Simulation summary

## trigonal ZrSnS3Te (P3m1), -1% (0001) biaxial strain
DFT (LDA) results
cell volume per atom: 23.2 A^3/atom

## monoclinic ordered Cd0.5Zn0.5S0.5Se0.5 (Cm), +3% (010) biaxial strain
Stillinger-Weber (force field) results
cell volume per atom: 24.7 A^3/atom

## tetragonal strontium niobium zirconium oxide (Sr2NbZrO6) (P4/mmm), under 5 GPa pressure
AM05 results
cell volume per atom: 13.3 A^3/atom

## monoclinic tin molybdenum sulfide (SnMoS4) (P21/m), -1% (001) biaxial strain
PBE+D3(BJ) results
cell volume per atom: 19.6 A^3/atom

## trigonal intermetallic CoNiIn (P3m1), +2% (0001) biaxial strain
DFT (PBEsol) results
cell volume per atom: 13.6 A^3/atom

## tetragonal Mg3S2Se (I-4m2)
DFT (PBE) results
cell volume per atom: 24.9 A^3/atom

## monoclinic magnesium cadmium selenide (MgCd2Se3) (P21), -0.5% strain applied along the [010] axis
DFT (PBEsol) results
remark: doubtful: it relaxed to a cell whose proportions differ from the given one's by over 8%
cell volume per atom: 27.4 A^3/atom

## orthorhombic hafnium zirconium niobium oxide (Hf2ZrNbO8) (Amm2)
PET-OMat-S (machine-learned potential) results
cell volume per atom: 11.2 A^3/atom

## trigonal PbGe2Te3 (P-3m1), -0.5% (0001) biaxial strain
PET-MAD-S 1.6 (machine-learned potential) results
cell volume per atom: 29.3 A^3/atom

## Li2AgSn (F-43m), at 10 GPa
PET-MAD-S 1.6 (machine-learned potential) results
cell volume per atom: 15.1 A^3/atom
observed: Li2AgSn (F-43m) at ambient pressure: volume 17.58 Å³/atom (diffraction)

## rhombohedral scandium bismuth oxide (ScBiO3) (R3c)
MACE-MPA-0 (machine-learned potential) results
cell volume per atom: 14.2 A^3/atom
observed: ScBiO3 (C2): volume 13.73 Å³/atom (diffraction)

## rhombohedral InGaPBi (R3m)
DFT (r2SCAN) results
cell volume per atom: 28.6 A^3/atom

## orthorhombic magnesium tin oxide (MgSn2O4) (Imma)
MACE-MPA-0 (machine-learned potential) results
cell volume per atom: 14.2 A^3/atom

## orthorhombic mercury gallium sulfide (HgGa2S4) (Aem2)
DFT (PBEsol) results
cell volume per atom: 22.1 A^3/atom
observed: HgGa2S4 (I-4): volume 22.21 Å³/atom (diffraction)

## monoclinic GeSiN2O (Cm), -0.75% (001) biaxial strain
DFT (PBE) results
cell volume per atom: 12.9 A^3/atom

## tetragonal lutetium scandium aluminum oxide (LuScAl2O6) (P4/mmm)
PBEsol+U results
cell volume per atom: 9.5 A^3/atom